DFT results

In experiments on Ag5SbS4 (Cmc21), a = 7.873, b = 12.467, c = 8.583 Å (diffraction, on the paper's own axes). Ag5SbS4 (space group Cmc21) was studied in DFT-HSE06, where its a-axis length equals 7.709 angstrom, its lattice parameter b equals 12.659 angstrom and its cell parameter along the c axis equals 9.178 angstrom. When In2HgTe4 (I-42m) is measured, a = 6.186, c = 12.37 Å (defect stannite). tetragonal In₂HgTe₄ (space group I4̄2m, tetragonal) was studied in SCAN, where its a-axis length equals 6.233 angstrom and its cell parameter along the c axis equals 12.718 angstrom. BaSm2Ti4O12 (space group Pm) was studied in r2SCANh, where its a-axis length equals 12.152 angstrom, its lattice parameter b equals 7.601 angstrom, its cell parameter along the c axis equals 22.429 angstrom and its crystallographic angle β equals 90.39 deg. Experiment gives Cs2CdGe3Se8 (P212121) a = 7.705, b = 12.682, c = 17.821 Å (293 K, diffraction, on the paper's own axes). Cs2CdGe3Se8 (space group P212121) was studied in DFT-r2SCAN, where its a-axis length equals 7.804 angstrom, its lattice parameter b equals 13.164 angstrom and its cell parameter along the c axis equals 18.044 angstrom. As measured, Cr2ZnO4 (Fd-3m) has a = 8.32 Å (spinel). Within revTPSS, cubic Cr₂ZnO₄ (space group Fd3̄m, cubic) is found to have an a-axis length of 8.339 angstrom. When CuSc (Pm-3m) is measured, a = 3.257 Å (experimental lattice constant quoted from earlier work). B2 CuSc (space group Pm3̄m, cubic) was studied in DFT-PBEsol, where its a-axis length equals 3.209 angstrom. When Ba2Cu3O4Cl2 (I4/mmm) is measured, a = 5.514, c = 13.824 Å (polycrystal, 298 K, XRD Rietveld refinement). Ba2Cu3O4Cl2 (space group I4/mmm) was studied in SCAN, where its a-axis length equals 5.482 angstrom and its cell parameter along the c axis equals 14.112 angstrom. In the lab, ZnSiAs2 (I-42d) shows a = 5.608, c = 10.89 Å (chalcopyrite). Within revPBE, chalcopyrite ZnSiAs2 (space group I-42d) is found to have an a-axis length of 5.710 angstrom and a cell parameter along the c axis of 11.111 angstrom. Experimentally, CuH (P63mc) has a = 2.899, c = 4.623 Å (wurtzite). CuH (space group P63mc) was studied in BLYP, where its a-axis length equals 2.911 angstrom and its cell parameter along the c axis equals 4.709 angstrom. As measured, MnBiO3 (C2/c) has a = 9.552, b = 5.627, c = 9.878 Å (single crystal, 300 K, single-crystal X-ray diffraction, on the paper's own axes). Within rev-vdW-DF2, monoclinic MnBiO₃ (space group C2/c, monoclinic) is found to have an a-axis length of 9.561 angstrom, a lattice parameter b of 5.541 angstrom, a cell parameter along the c axis of 9.696 angstrom and a crystallographic angle β of 108.70 deg. In experiments on OsTi (Pm-3m), a = 3.07 Å (diffraction). CsCl-type OsTi was studied in revPBE, where its a-axis length equals 3.106 angstrom. When HfB2O5 (P21/c) is measured, a = 4.384, b = 6.905, c = 8.973 Å (X-ray diffraction, on the paper's own axes). Within optB88-vdW, β-HfB₂O₅ is found to have an a-axis length of 4.402 angstrom, a lattice parameter b of 6.941 angstrom, a cell parameter along the c axis of 9.011 angstrom and a crystallographic angle β of 90.77 deg. Measurements on CaCsCl3 (Pm-3m) find a = 5.399 Å (cubic perovskite, 260 K, neutron powder diffraction). Within rev-vdW-DF2, cubic perovskite CaCsCl₃ (space group Pm3̄m, cubic) is found to have an a-axis length of 5.374 angstrom. In experiments on LaRu2 (Fd-3m), a = 7.702 Å (cubic Laves phase, MgCu2 type). Within HSE06+D3, C15 LaRu2 (space group Fd-3m) is found to have an a-axis length of 7.523 angstrom. Experiment gives Ga5Ba4LiSe12 (P-421c) a = 13.591, c = 6.515 Å (93 K, diffraction). tetragonal Ga₅Ba₄LiSe₁₂ (space group P4̄2₁c, tetragonal) was studied in RPBE, where its a-axis length equals 14.104 angstrom and its cell parameter along the c axis equals 6.676 angstrom. Experimentally, LaAl2 (Fd-3m) has a = 8.18 Å (C15 (Cu2Mg type), diffraction). cubic Laves phase LaAl2 (space group Fd-3m) was studied in BEEF-vdW, where its a-axis length equals 8.137 angstrom. Experiment gives CuAg3S2 (I41/amd) a = 8.633, c = 11.743 Å (jalpaite). Within SCAN, jalpaite (CuAg₃S₂) is found to have an a-axis length of 8.531 angstrom and a cell parameter along the c axis of 11.971 angstrom. Experimentally, TiCl2 (P-3m1) has a = 3.561, c = 5.875 Å. Within DFT-PBE, CdI2-type TiCl₂ is found to have an a-axis length of 3.443 angstrom and a cell parameter along the c axis of 7.099 angstrom. Within PBE0, monoclinic P₂Se₅ (space group P2₁/c, monoclinic) is found to have an a-axis length of 7.184 angstrom, a lattice parameter b of 22.424 angstrom, a cell parameter along the c axis of 6.320 angstrom and a crystallographic angle β of 115.18 deg. In the lab, AuSc (Pm-3m) shows a = 3.37 Å (CsCl type, 298 K). B2 AuSc was studied in r2SCAN0, where its a-axis length equals 3.380 angstrom. monoclinic SmK₃As₂S₈ (space group C2/c, monoclinic) was studied in LAK, where its a-axis length equals 10.456 angstrom, its lattice parameter b equals 19.023 angstrom, its cell parameter along the c axis equals 8.810 angstrom and its crystallographic angle β equals 116.29 deg. In the lab, SnPdHf (F-43m) shows a = 6.299 Å (diffraction). Within B3LYP, half-Heusler SnPdHf (space group F4̄3m, cubic) is found to have an a-axis length of 6.395 angstrom. In experiments on VSi2 (P6422), a = 4.57, c = 6.37 Å (experimental value quoted from Chu et al. 1996). C40 VSi2 (space group P6422) was studied in revPBE+D3, where its a-axis length equals 4.455 angstrom and its cell parameter along the c axis equals 6.247 angstrom. Experiment gives FeV2O4 (Fd-3m) a = 8.445 Å (powder XRD). FeV2O4 (space group Fd-3m) was studied in vdW-DF3-opt2, where its a-axis length equals 8.344 angstrom. In experiments on ZnY2BaO5 (Pnma), a = 12.337, b = 5.709, c = 7.07 Å (powder X-ray Rietveld refinement, on the paper's own axes). Within revPBE+D3, orthorhombic ZnY₂BaO₅ (space group Pnma, orthorhombic) is found to have an a-axis length of 12.327 angstrom, a lattice parameter b of 5.712 angstrom and a cell parameter along the c axis of 7.075 angstrom. When Rb4Ge(P2Se6)2 (Pca21) is measured, a = 14.188, b = 7.357, c = 24.291 Å (293 K, diffraction, on the paper's own axes). Rb4Ge(P2Se6)2 (space group Pca21) was studied in LAK, where its a-axis length equals 14.479 angstrom, its lattice parameter b equals 7.474 angstrom and its cell parameter along the c axis equals 24.684 angstrom. As measured, Nb (Im-3m) has a = 3.3 Å (body-centred cubic, 300 K, X-ray diffraction). Within revPBE+D3, body-centered cubic Nb is found to have an a-axis length of 3.241 angstrom. Measurements on FePS3 (C2/m) find a = 5.947, b = 10.3, c = 6.722 Å (monoclinic C2/m layered, diffraction, on the paper's own axes). Within HSEsol, FePS3 (space group C2/m) is found to have an a-axis length of 5.892 angstrom, a lattice parameter b of 10.236 angstrom, a cell parameter along the c axis of 6.922 angstrom and a crystallographic angle β of 106.48 deg. Measurements on AlTa2C (P63/mmc) find a = 3.07, c = 13.8 Å (MAX phase). AlTa₂C MAX phase was studied in LAK, where its a-axis length equals 3.093 angstrom and its cell parameter along the c axis equals 14.012 angstrom. Experimentally, SnNiZr (F-43m) has a = 6.099 Å (diffraction). Within r2SCANh, half-Heusler SnNiZr (space group F4̄3m, cubic) is found to have an a-axis length of 6.098 angstrom. Experimentally, ScGdS3 (Pnma) has a = 7.036, b = 9.457, c = 6.383 Å (diffraction, on the paper's own axes). Within vdW-DF2, orthorhombic ScGdS₃ (space group Pnma, orthorhombic) is found to have an a-axis length of 7.170 angstrom, a lattice parameter b of 9.761 angstrom and a cell parameter along the c axis of 6.596 angstrom. tetragonal Al₁₄Ca₁₂O₃₃ (space group I4̄, tetragonal) was studied in r2SCAN0, where its a-axis length equals 11.947 angstrom and its cell parameter along the c axis equals 11.850 angstrom.